Simulation summary

According to HSE06 hybrid DFT, tetragonal HfPtO4 (space group No. 109) has a calculated lowest direct bandgap of 2.856 eV.

According to DFT (PBEsol), hexagonal Mg3Ir2RuIn3 (space group No. 189) has a lowest zone-center optical phonon frequency (negative if imaginary) of 32.92 cm-1.

At the DFT (PBEsol) level, monoclinic Mg2CdSc6In3 (space group No. 12) (ε_biax = +2.4% in the (100) plane, all other strains zero) shows a lowest zone-center optical phonon frequency (negative if imaginary) of 53.94 cm-1.

At the HSE06 hybrid DFT level, tetragonal Au2Cu (space group No. 139) shows an atomic volume of 15.7 A^3/atom.

At the DFT (PBEsol) level, rhombohedral InBP2 (space group No. 160) shows a near-Fermi-level density of states (DOS, window half-width ≈ 0.2 eV) of 0.102 states/eV per atom, a Voigt–Reuss–Hill shear modulus of 42.71 GPa, an E_VRH of 110.0 GPa, an elastic stiffness constant C11 of 119.8 GPa, an elastic stiffness constant C12 of 48.12 GPa and an elastic stiffness constant C13 of 60.64 GPa.

At the AM05 level, tetragonal MgSc3Ir2 (space group No. 123) shows an atomic volume of 19.0 A^3/atom.

At the DFT (PBEsol) level, HfTi2AlB (space group P4/mmm) shows a formation energy from the elements of -0.38 eV atom⁻¹.

At the mBJ level, Ruddlesden-Popper Ba2SnO4 shows a calculated lowest direct bandgap of 4.599 eV.

According to HSE06 hybrid DFT, TiGeP2O (space group Cc) has a volumetric mass density of 3.150 g/cm³, an average nearest-neighbor distance of 1.984 Å, an a-axis length of 10.78 Å, a c of 5.767 Å, a conventional-cell β of 91.05 ° and an average nearest-neighbor distance at the 3-coordinate P site of 2.368 Å.

According to DFT (PBEsol), cubic Pt6ZnSb (space group No. 225) has a lowest zone-center optical phonon frequency (negative if imaginary) of -34.45 cm-1.

According to TASK, cubic NaLi3TiS4 (space group No. 215) has an effective mass of electrons of 2.65 m₀.

According to DFT-LDA, trigonal Mg3CdZn2O6 (space group No. 156) has an orientationally averaged effective hole mass (harmonic average) of 0.799 m₀.

At the DFT (PBEsol) level, orthorhombic VIr (uniaxially strained by -1% along [100]) shows an atomic volume of 13.3 A^3/atom. Experimentally, unstrained VIr (Cmmm) has a volume of 13.67 Å³/atom (diffraction).

At the DFT (PBEsol) level, Ge5Si3 (space group R3m) (+2.4% uniaxial strain along [11-20]) shows a lowest zone-center optical phonon frequency (negative if imaginary) of 55.91 cm-1.

According to optB88-vdW, ZnCd2C3N6 (space group C2/m) has an atomic volume of 12.7 A^3/atom.

At the TPSS level, tetragonal CdSiN2 (space group No. 122) shows a formation energy from the elements of -0.60 eV atom⁻¹.